According to revPBE+D3, orthorhombic yttrium monoaluminate has an εs of 17.1. Experiment gives YAlO3 (Pnma) a static permittivity of 15.7 (at 10 GHz).
According to r²SCAN+D3, Cu2NiSn (space group Fm-3m) has a unit cell dimension a of 5.958 Å. As measured, Cu2NiSn (Fm-3m) has a = 5.966 Å.
According to HISS, K2AgVS4 (space group Fddd) (structure relaxed with r2SCAN+rVV10) has a theoretical Eg^dir of 2.77 eV.
At the BLYP level, monoclinic chromous sulfide shows a unit cell dimension a of 4.024 Å, a lattice parameter b of 5.952 Å, a unit-cell edge length c of 6.147 Å and a unit cell parameter beta of 104.13 degrees.
According to BEEF-vdW, MgCr2O4 (magnesium chromite) (space group Cmcm) has an isotropic shear modulus of 90.9 GPa, an isotropic Young's modulus of 233 GPa, an isotropic Poisson ratio ν of 0.280, an elastic constant C11 of 337 GPa, an elastic constant C12 of 108 GPa and an elastic constant C13 of 70.1 GPa.
At the PBEsol level, K4Nb2S11 (space group Pca21) shows a unit cell dimension a of 13.142 Å, a lattice parameter b of 7.421 Å and a unit-cell edge length c of 17.790 Å. As measured, K4Nb2S11 (Pca21) has a = 13.107, b = 7.471, c = 17.966 Å (293 K, diffraction, on the paper's own axes).
According to LAK, B1 lanthanum monotelluride has an E_f of -1.64 eV/atom. Experiment gives LaTe (Fm-3m) a formation enthalpy of -279.2 kJ/mol, or -1.447 eV/atom (298 K, Knudsen effusion mass spectrometry).
According to G0W0 from HSE06, cotunnite-type SnCl2 (space group Pnma) (on the r2SCAN+rVV10 structure) has a theoretical Eg^dir of 5.23 eV. Measurements on it find a band gap of 3.9 eV (300 K, diffuse reflectance).
At the HSE06 level, perovskite YFO (r2SCAN-D4 optimized structure) (remark: on the structure from r²SCAN+D4) shows an ion-clamped dielectric constant of 4.96.
At the HSE06 level, hexagonal FeGe (space group P6/mmm) shows a spin moment at the Fe site of 2.94 μB. When FeGe (P6/mmm) is measured, the ordered moment is 1.7 μB (hexagonal, for Fe, neutron diffraction).
According to r²SCAN0, pyrite-type zinc disulfide has an atomic volume of 17.5 Å³/atom.
According to HSE06, VOCl (vanadium oxymonochloride) (space group Pmmn) has a theoretical bandgap energy of 3.04 eV. In the lab, it shows a band gap of 2.0 eV.
At the MS2 level, C14 TiCr2 shows an atomic volume of 13.2 Å³/atom. In experiments on TiCr2 (P63/mmc), the volume is 14.05 Å³/atom (diffraction).
According to PBE+D3, FeSi-type osmium monosilicide has an atomic volume of 13.3 Å³/atom. In experiments on OsSi (P213), the volume is 13.22 Å³/atom (diffraction).
At the r²SCAN+U, corrected for spin-orbit coupling level, mullite-type BiMn2O5 shows an E_f of -1.75 eV/atom.
At the LAK level, kyawthuite (bismuth antimonate) shows a theoretical bandgap energy of 3.31 eV.
According to AM05, chalcopyrite copper iron disulfide has a unit cell dimension a of 5.165 Å and a unit-cell edge length c of 10.180 Å. In experiments on CuFeS2 (I-42d), a = 5.25 Å (chalcopyrite, 298 K).
According to MS2, Cs2CuNbSe4 (space group Fddd) has an E_f of -1.02 eV/atom.
According to r2SCAN, BGO (bismuth orthogermanate) has a unit cell dimension a of 10.543 Å. Measurements on Bi4Ge3O12 (I-43d) find a = 10.513 Å (X-ray diffraction).
According to LAK, andradite (Ca3Fe2Si3O12) has an atomic volume of 11.1 Å³/atom. Measurements on it find a volume of 10.98 Å³/atom (350 K, diffraction).
According to revPBE, RuO2 (space group Pa-3) has a spin moment at the Ru site of 0.00 μB.
At the rev-vdW-DF2 level, GdAs (gadolinium monoarsenide) (space group Fm-3m) shows a total magnetic moment per atom of 3.50 Bohr magnetons per atom.
At the RPBE level, rhombohedral lanthanum aluminium oxide (space group R-3c) shows an atomic volume of 11.4 Å³/atom. Experiment gives LaAlO3 (R-3c) a volume of 11.05 Å³/atom (diffraction).
According to HSE06, LiF (lithium fluoride) (space group Fm-3m) (with r2SCAN cell and atomic positions) (remark: on the structure from r²SCAN, of the electrons alone, at long wavelengths) has an index of refraction of 1.40 and a refractive index anisotropy (Δn) of 0.000. In the lab, it shows a refractive index of 1.392 (single crystal, average index).
At the evGW0 level, wurtz-stannite AgCd2GaS4 (with r2SCAN cell and atomic positions) shows a theoretical Eg^dir of 2.58 eV. Experimentally, it has an optical gap of 2.15 eV (orthorhombic, 300 K).
According to MS2, cubic BAs (space group F-43m) has an ωTO(Γ) of 717 cm^-1. Experimentally, it has a zone-centre TO phonon of 695 cm⁻¹ (zinc blende, Raman scattering).
At the LAK level, ErAG (erbium aluminium garnet) shows an atomic volume of 10.8 Å³/atom. Measurements on Er3Al5O12 (Ia-3d) find a volume of 10.72 Å³/atom (102 K, diffraction).
At the r²SCANh level, AgAlTe2 (silver aluminum ditelluride) (space group I-42d) (structure relaxed with r2SCAN+rVV10) shows a theoretical bandgap energy of 2.26 eV. Experiment gives AgAlTe2 (I-42d) a band gap of 2.2 eV (chalcopyrite).
At the revTPSS level, RbTi2(PO4)3 (space group R-3c) shows a compression modulus of 118 GPa. Experiment gives it a bulk modulus of 104 GPa (R-3c, single crystal, high-pressure single-crystal XRD).
According to vdW-DF-cx, FeB-type hafnium monosilicide has a unit cell dimension a of 6.849 Å, a lattice parameter b of 3.766 Å and a unit-cell edge length c of 5.217 Å. When HfSi (Pnma) is measured, a = 6.889, b = 3.772, c = 5.223 Å (diffraction, on the paper's own axes).
At the vdW-DF2 level, Cs2HgSe2 (space group Pbam) shows a theoretical bandgap energy of 1.42 eV. In experiments on it, the optical gap is 3.0 eV (at an unstated temperature, by diffuse reflectance, on a powder).
At the r²SCAN+rVV10 with independent particles and HSE06's gap, at long wavelengths level, gamma-CuI (space group F-43m) (on the r2SCAN+rVV10 structure) shows an index of refraction of 2.31 and a refractive index anisotropy (Δn) of 0.000. In the lab, it shows a refractive index of 2.346 (at 589 nm, 298 K).